Computed values

[HSE06] monoclinic MgCd2Se3 (Cc, monoclinic): computed energy band gap = 2.20 eV
[r2SCAN] Heusler LiIrGa2: mass per unit volume = 10.27 g/cc, formation energy with respect to competing phases = -9 meV/atom, cohesive energy = 4.13 eV per atom, Fermi-level density of states = 0.36 per eV per atom
[r2SCAN] hexagonal Hf5GaSn3 (P63/mcm, hexagonal): mass per unit volume = 11.78 g/cc, formation energy with respect to competing phases = -57 meV/atom, cohesive energy = 5.47 eV per atom, Fermi-level density of states = 0.53 per eV per atom
[r2SCAN] monoclinic Sr3TlN (C2/m, monoclinic): incompressibility = 26 GPa
[HSE06] Na6Ca3U2O12 (C2): computed E_g (direct) = 3.77 eV
[HSE06] monoclinic Cu2HgGeTeSe3 (Cm, monoclinic): computed energy band gap = 0.48 eV
[r2SCAN] orthorhombic Sr2NiRh2 (Cmce, orthorhombic): mean formation energy of a set of vacancies = 1.39 eV
[r2SCAN+rVV10] tetragonal ordered Rb0.75Na0.25O2 (I-42m, tetragonal): largest site-resolved magnetic moment = 0.32 Bohr magnetons, J_s = 0.00 T, energy of the lowest non-ferromagnetic order relative to the ferromagnetic state = -3 meV per magnetic atom
[r2SCAN+rVV10] (10-13) hexagonal YPtAs surface (P63/mmc, hexagonal): γ_surf = 1.46 J/m^2
[r2SCAN] MnNiAs (P-62m): mean atomic volume = 13.7 Å³ per atom
[r2SCAN] monoclinic Hf4GeSb7 (Pm, monoclinic): total magnetic moment per atom = 0.00 Bohr magnetons per atom
[r2SCAN] HoNi2Al5 (Immm): mass per unit volume = 5.42 g/cc, formation energy with respect to competing phases = 18 meV/atom, Fermi-level density of states = 0.28 per eV per atom
[r2SCAN] orthorhombic YCu2Sb2 (Cmcm, orthorhombic): computed energy band gap = 0.00 eV
[a learned potential, at 300 K with vibrations, on a structure that the potential relaxed and DFT didn't] cubic Ni2GeO4 (Fd-3m, cubic): volume at room temperature from a machine-learned potential including vibrational effects = 9.91 Å³ per atom
[HSE06] monoclinic Cu2GeS3 (Cc): computed energy band gap = 1.24 eV [experiment: band gap = 1.59 eV (exciton photoluminescence)]
[LDA] rhombohedral Li2Mg2Cu (R-3m, rhombohedral): ΔE_f = -0.08 eV per atom